| Crystal | Symmetry | System | Theory | Remark | Result | expt. |
|---|---|---|---|---|---|---|
| CdZrO3 | R3c | +1% biaxial strain in the (10-10) plane | MACE-MPA-0+D3(BJ) (machine-learned potential) | - | volume 13.4 Å³ per atom | - |
| tetragonal Mg2ZnO3 | I4/mmm, no. 139 | under +3% shear between [001] and [110] | DFT (LDA) | - | calculated smallest direct gap 3.331 eV | - |
| Sc3AlN4 | R-3m | -1.5% uniaxial strain along [11-20], other dimensions held | DFT-PBE | doubtful: the gap is so narrow that the bands may be inverted | electron effective mass 0.28 electron masses | - |
| NbMoSe4 | - | sheet | DFT-PBEsol | - | work function 5.56 eV | - |
| hexagonal HfRu5N6 | P-6m2, no. 187 | - | MACE-MPA-0 (machine-learned potential) | doubtful: it relaxed to a cell whose proportions differ from the given one's by over 8% | volume 12.8 Å³ per atom | - |
| monoclinic PdAs2S6 | C2/m, no. 12 | - | DFT (LDA) | - | formation energy -0.22 eV per atom | - |
| zinc-blende Sn0.5Ge0.5 | - | - | DFT-PBE | - | density 5.318 g/cm³; mean distance to the nearest neighbour 2.687 Å; lattice constant a 6.206 Å; shortest distance from Sn to another atom 2.687 Å | - |
| In2Al2P3As | R3m | -3.6% biaxial strain in the (0001) plane | DFT-PBE | - | calculated smallest direct gap 1.211 eV | - |
| rhombohedral ordered AlP0.5As0.5 | R3m, no. 160 | - | PW91 | - | volume 22.1 Å³ per atom | - |
| tetragonal Sr6CN2S | P4/mmm, no. 123 | - | DFT (r2SCAN) | - | lowest optical phonon at the zone centre (negative if imaginary) -160.9 cm⁻¹ | - |
| hexagonal Ta5HfN6 | P-62m, no. 189 | - | DFT (r2SCAN) | - | formation energy -1.44 eV per atom | - |
| cubic perovskite CaSnO3 | Pm-3m, no. 221 | - | DFT-PBE | - | Poisson's ratio (Hill average) 0.265; longitudinal speed of sound in a polycrystal 7.139 km/s; transverse speed of sound in a polycrystal 4.034 km/s; elastic Debye temperature 562.2 K | CaSnO3 (orthorhombic, Pnma): longitudinal speed of sound = 6.97 km/s (polycrystal); CaSnO3 (perovskite structure, Pnma): transverse speed of sound = 3.87 km/s (polycrystal) |
| orthorhombic BaSrZr2O6 | Amm2, no. 38 | - | PET-OMat-S (machine-learned potential) | - | volume 14.9 Å³ per atom | - |
| trigonal Ga3N2Sb | P3m1, no. 156 | +2.25% (0001) biaxial strain, out-of-plane dimension fixed | MS2 | doubtful: the k-mesh, or the interpolation on it, may be too coarse | density of states within about 0.2 eV of the Fermi level 0.181 states/eV per atom | - |
| rhombohedral MgNi3O4 | R-3m, no. 166 | under 6 GPa | MACE-MPA-0 (machine-learned potential) | - | volume 9.3 Å³ per atom | - |
| tetragonal CrFeSe2 | P-4m2, no. 115 | - | rev-vdW-DF2 | - | magnetic moment 0.64 μB per atom | - |
| hexagonal SnO2 | P6222, no. 180 | - | DFT-PBE | - | volume 23.2 Å³ per atom | SnO2 (P42/mnm): volume = 11.92 Å³/atom (diffraction) |
| CuPt-type In0.5Ga0.5As | - | - | PET-OMat-S (machine-learned potential) | - | lowest optical phonon at the zone centre (negative if imaginary) 41.77 cm⁻¹ | - |
| hexagonal MgAu2Al | P63/mmc, no. 194 | -1% uniaxial strain parallel to [0001] | DFT-PBE | - | uniaxial stress, positive in tension -1.511 GPa | - |
| cubic ScAlO3 | Pm-3m, no. 221 | - | MS2 | doubtful: it includes the strain energy of another functional's geometry | formation energy -2.95 eV per atom | - |
| half-Heusler LuPtBi | F-43m | - | DFT (r2SCAN) | - | volume 24.1 Å³ per atom | - |
| orthorhombic TaW2 | Fmmm, no. 69 | - | DFT-PBE | - | volume 16.7 Å³ per atom | - |
| tetragonal Li2BaSrBr6 | P4/mmm, no. 123 | - | PBE+D3 | doubtful: it includes the strain energy of another functional's geometry | formation energy -2.07 eV per atom | - |
| NbSiC2 | Pm | +1.2% biaxial strain in the (001) plane | DFT (r2SCAN) | - | volume 12.2 Å³ per atom | - |